First-principles data

| crystal | space group | case | lab value | theory | result |
|---|---|---|---|---|---|
| PdSnF6 | R-3, no. 148 | +1.5% biaxial strain parallel to (0001) | - | PBEsol+DMFT | maximum dynamically screened moment of a d shell in the paramagnetic state 1.847 μB; largest instantaneous d-shell moment m_inst 1.886 μB |
| ilmenite-type MgGeO3 | - | +1% strain along the [0001] axis, no transverse cell relaxation | unstrained MgGeO3 (Pbca): optical gap 5.68 eV (polycrystal, 295 K, diffuse reflectance) | HSE | calculated direct gap Eg,dir 5.982 eV |
| HfZrO4 | Pmn21, no. 31 | - | - | GGA-PBEsol | average high-frequency dielectric constant 6.030; zero-frequency electronic refractive index (directional average) 2.456 |
| PbCdSn2Se4 | Pmmm, no. 47 | [100]–[010] shear strain: +3.38% | - | r²SCAN | wavenumber of the lowest-lying optical phonon at the Brillouin zone centre (negative if imaginary) -52.20 cm^-1 |